First-principles data

## β-magnesium silicide, -2.25% equibiaxial strain in (001)
PBEsol+D3(BJ) results
mean atomic volume: 20.0 Å3/atom
measured: unstrained Mg2Si (Fm-3m): volume 21.22 Å³/atom (diffraction)